Q: What does vdW-DF-cx give for fcc Pd?
A: The volume is 15 Å³ per atom.
Experimentally, it has a volume of 14.75 Å³/atom (diffraction).

Task: estimate the r2SCAN result for TiNbAl6 (Cmme) (at 6 GPa).
Answer: volume 15 Å³ per atom

Q: What does PET-MAD-S 1.6+D3(BJ) (machine-learned potential) give for C13H10N4O5 (C2, #5) (biaxial ε∥ = -3%, (010) plane)?
A: The volume is 9 Å³ per atom.
In experiments on unstrained C13H10N4O5 (C2), the volume is 9.89 Å³/atom (120 K, diffraction).

Task: estimate the rMS-RPBEl result for Hf2Pb2C (R-3m, #166).
Answer: volume 21 Å³ per atom